Simulation summary

Ho₆CoTe₂ (010) (Amm2) was studied in r2SCAN meta-GGA, where its specific surface energy equals 0.7 J/m². When LuMn2Ge2 (I4/mmm) is measured, the ordered moment is 2.32 μB (polycrystal, for Mn, 2 K, neutron powder diffraction). Within r2SCAN meta-GGA, LuMn₂Ge₂ (I4/mmm) is found to have a maximum magnetic moment on an individual atom of 3.45 Bohr magnetons, a saturation magnetisation μ_0M_s of 0.00 T, an absolute value of the spin polarization at EF of 0.00 % and an energy change from FM to the most stable non-FM ordering of -35 meV per magnetic atom. Ca₃Pd₄Si₄N₃ (I4/mmm) was studied in r2SCAN meta-GGA, where its mean atomic volume equals 16 A^3/atom. Th₃Rh₇Be₂ (R3̄m) was studied in r2SCAN meta-GGA, where its net magnetic moment μ equals 0.0 μ_B/atom.